First-principles data

G0W0 with spin-orbit coupling predicts that ZnGa2GeN4 (I-42m) has a calculated band gap of 3.19 eV. Experimentally, ZnGa2GeN4 (alloy, P63mc) has a band gap of 3.02 eV.